DFT results

YScInN3 [No. 107], +1.5% biaxial strain in the (110) plane | PET-OMat-S (machine-learned potential) | atomic volume: 13.4 A^3/atom
C15 ZrFe2 [Fd-3m], -2.25% uniaxial strain along [110] | MACE-MPA-0 (machine-learned potential) | atomic volume: 14.6 A^3/atom; vs experiment: unstrained ZrFe2 (Fd-3m): volume 14.83 Å³/atom (diffraction)
Ti5Al2C3 [No. 166], +1% biaxial strain in the (10-10) plane | DFT (PBEsol) | atomic volume: 13.1 A^3/atom
BiSb [No. 186] | DFT-LDA | atomic volume: 39.2 A^3/atom